K5H4Cl (Immm) by PBEsol -> calculated lowest direct band-gap energy E_dir 3.537 eV
rhombohedral RbClF6 (R-3m) by r2SCAN -> calculated lowest direct band-gap energy E_dir 3.658 eV
orthorhombic In2TeMoO8 (Cmmm) by HISS -> calculated lowest direct band-gap energy E_dir 2.755 eV, reciprocal of the direction-averaged inverse hole effective mass 1.142 m_0
tetragonal YCuOTe (P4/nmm) by WC -> calculated lowest direct band-gap energy E_dir 1.622 eV
rhombohedral Ga3AlAs2Sb2 (R3m) by HSE12s+SOC (remark: doubtful: the gap is so narrow that the bands may be crossed or inverted) -> calculated lowest direct band-gap energy E_dir 0.137 eV
cubic Sc3AlN4 (Pm-3m), at 10 GPa by GW (G0W0 from HSE06) -> calculated lowest direct band-gap energy E_dir 1.685 eV
rhombohedral Ga4Te2SeS (R3m) by r²SCAN+D3(BJ) -> calculated lowest direct band-gap energy E_dir 0.968 eV
monoclinic CaGe2O5, -3% strain applied along the [010] axis by RS-DDH -> calculated lowest direct band-gap energy E_dir 5.847 eV
Be2SbN3 (Cmc21) by r²SCAN+rVV10 -> calculated lowest direct band-gap energy E_dir 2.297 eV
orthorhombic BaSr3SbBr5 (Imm2), (010) in-plane biaxial strain of -2.4% by r²SCAN+D4 -> calculated lowest direct band-gap energy E_dir 1.554 eV
tetragonal B2NP (I-42d), (001) in-plane biaxial strain of -2.4% by GFN1-xTB (tight binding) -> calculated lowest direct band-gap energy E_dir 3.361 eV
monoclinic Ca4LaB3O10 (Cm) by HSE06 -> calculated lowest direct band-gap energy E_dir 6.059 eV
Mg4CdSe5 (R3m) by PBE0+SOC -> calculated lowest direct band-gap energy E_dir 3.174 eV
monoclinic TeSe2 (C2/m) by HSE06+D3(BJ) -> calculated lowest direct band-gap energy E_dir 1.586 eV
NaScPoTe (R-3m) by HSE06 -> calculated lowest direct band-gap energy E_dir 1.868 eV
chalcopyrite silver aluminum sulfide (I-42d), +1% strain applied along the [001] axis by HSE06 -> calculated lowest direct band-gap energy E_dir 3.169 eV [experimental value: unstrained AgAlS2 (chalcopyrite, I-42d): band gap 3.13 eV]
trigonal Mg2Zn4Se5Te (P3m1) by HISS -> calculated lowest direct band-gap energy E_dir 2.034 eV, reciprocal of the direction-averaged inverse hole effective mass 0.340 m_0
Zr2SSe2Te (Cm) by r²SCAN+D3(BJ) (remark: doubtful: the gap is so narrow that the bands may be crossed or inverted) -> calculated lowest direct band-gap energy E_dir 0.199 eV
LaGa6AlN8 (P-42m) by MN12-L -> calculated lowest direct band-gap energy E_dir 2.086 eV
orthorhombic sodium nitrite (Imm2) by vdW-DF3-opt2 -> calculated lowest direct band-gap energy E_dir 2.591 eV [experimental value: optical gap 3.14 eV (293.15 K, optical absorption edge)]
trigonal Al2BAs3 (P3m1) by N12 -> calculated lowest direct band-gap energy E_dir 0.483 eV
ZnO (P3m1), +2.4% biaxial strain in the (0001) plane, other dimensions held by GW (G0W0 from HSE06) -> calculated lowest direct band-gap energy E_dir 2.822 eV [experimental value: unstrained ZnO (P63mc): band gap 3.44 eV (0 K)]
rhombohedral Mg4Zn4S5Se3 (R3m) by LDA -> calculated lowest direct band-gap energy E_dir 1.608 eV
trigonal CaV2PdO8 (P-3) by HSE06 -> calculated lowest direct band-gap energy E_dir 3.517 eV
ZrTiHf2O8 (Immm) by B1WC -> calculated lowest direct band-gap energy E_dir 4.108 eV
monoclinic LaFCl2 (C2/c), constrained to the TbFCl2 lattice by SCAN0 -> calculated lowest direct band-gap energy E_dir 7.495 eV
K2CaSnS4 (P2/m) by HSE06 -> calculated lowest direct band-gap energy E_dir 1.551 eV
trigonal InGa5As6 (P31m), ε = +3% along [11-20], all other strain components zero by EV93 -> calculated lowest direct band-gap energy E_dir 0.432 eV
orthorhombic CsPbBr3 (Pnma), +1.6% uniaxial strain along [001], other dimensions held by LDA -> calculated lowest direct band-gap energy E_dir 2.787 eV
cubic NbRhSn (F-43m), +1.5% strain applied along the [111] axis by HSE06 -> calculated lowest direct band-gap energy E_dir 1.477 eV
rhombohedral NaIrS2 (R-3m) by r²SCAN+D3(BJ)-ATM -> calculated lowest direct band-gap energy E_dir 1.478 eV
rhombohedral CsBrF2 (R-3m), (0001) in-plane biaxial strain of +1.5% by HSE06 -> calculated lowest direct band-gap energy E_dir 4.899 eV